DFT results

| compound | space group | system | theory | remark | result | lab value |
|---|---|---|---|---|---|---|
| monoclinic SrCa2Te3 | C2/m, no. 12 | C2/m ordered phase | r2SCAN | - | heat of formation -1.95 eV atom⁻¹ | - |
| hexagonal silver bifluoride (AgHF2) | P6_3/mmc, no. 194 | +1.6% equibiaxial strain in (0001) | MACE-MPA-0 (machine-learned potential) | - | volume per atom 15.4 Å³ per atom | - |
| MnFe3Co3Pt | P4mm | - | PBEsol | not the ground state | magnetization M 1.91 μB per atom | - |
| BiS2 | C2/m | - | rev-vdW-DF2 | - | heat of formation -0.42 eV atom⁻¹ | - |
| monoclinic CrNi5C2N2 | Cm, no. 8 | - | r2SCAN | - | volume per atom 8.7 Å³ per atom | - |
| hexagonal Au6In2SnSb | P-6m2, no. 187 | - | r2SCAN | - | volume per atom 22.0 Å³ per atom | - |
| V3NiO8 | Cm | - | MS0 | - | magnetization M 0.25 μB per atom | - |
| orthorhombic AuSbTe2 | Cmmm, no. 65 | - | HSE06 | - | volume per atom 26.8 Å³ per atom | - |
| hexagonal Zr4GaSiC2 | P-6m2, no. 187 | -1.2% equibiaxial strain in (10-10) | PBEsol | - | volume per atom 16.0 Å³ per atom | - |
| monoclinic Ca2Si3O8 | C2/m, no. 12 | +1% equibiaxial strain in (001) | r2SCAN | - | volume per atom 10.6 Å³ per atom | - |
| monoclinic C6H2Cl2O4 | P2_1/c, no. 14 | P = 3 GPa | r2SCAN | - | me* 2.69 m0 | - |
| trigonal Cu2Au2Sn | P3m1, no. 156 | - | r2SCAN | - | volume per atom 17.2 Å³ per atom | - |
| orthorhombic AuHgGa2 | Cmcm, no. 63 | - | PET-OMat-S (machine-learned potential) | without LO-TO splitting | highest phonon wavenumber at q = 0 (without LO–TO splitting) 135 1/cm | - |
| rhombohedral Mn7Co | R-3m, no. 166 | - | PBEsol | - | DOS within ~0.2 eV of EF 1.453 states/eV per atom; spin polarization near EF 68.79 %; largest on-site spin moment 2.196 Bohr magnetons | - |
| cubic perovskite thallium manganese fluoride | - | uniaxial [001] strain of -1% | HSE06 | - | magnetization M 0.00 μB per atom | - |
| tetragonal PbTiO3 | P4mm | +1.5% shear strain between [110] and [001] | HSE06 | - | nearest-neighbor distance averaged over all atoms 1.962 Å; shortest O–neighbor distance in the first coordination shell 1.716 Å; maximum first-shell bond length around oxygen 1.981 Å | - |
| hexagonal KBeP | P6_3/mmc, no. 194 | - | MACE-MPA-0 (machine-learned potential) | - | min. optical phonon freq. at Γ (imag. as negative) 75.00 1/cm | - |
| A15 V3Au | - | +0.75% equibiaxial strain in (111) | LAK | - | DOS within ~0.2 eV of EF 1.441 states/eV per atom | - |
| tetragonal WTiO4 | I4_1md, no. 109 | ε_biax = +2.4% in the (001) plane, all other strains zero | r2SCAN | - | nearest-neighbor distance averaged over all atoms 1.986 Å; shortest Ti–neighbor distance in the first coordination shell 1.980 Å; maximum first-shell bond length around titanium 2.137 Å | - |
| triclinic arsenic trisulfide (As2S3) | P-1, no. 2 | uniaxial [010] strain of +1.5% | PET-MAD-S 1.6+D3(BJ) (machine-learned potential) | - | volume per atom 24.8 Å³ per atom | unstrained As2S3 (P-1): volume 24.42 Å³/atom (diffraction) |
| As4Te5 | P21/m | at 1.5 GPa | r2SCAN+D3(BJ) | - | volume per atom 30.5 Å³ per atom | - |
| Mg3Y4Ag | P4/mmm | - | PET-MAD-S 1.6 (machine-learned potential) | - | min. optical phonon freq. at Γ (imag. as negative) 59.39 1/cm | - |
| Pb3Zn4S7 | Cm | - | PBE0 | - | computed band gap Eg 2.51 eV | - |
| InSH | P-6m2 | on the lattice of ScSH | r2SCAN | - | C13 128.6 GPa; C33 277.3 GPa; C44 14.20 GPa; Voigt-Reuss-Hill Poisson ratio ν_VRH 0.443; polycrystalline P-wave velocity 5.487 km/s; transverse acoustic velocity vT in polycrystalline form 1.758 km/s | - |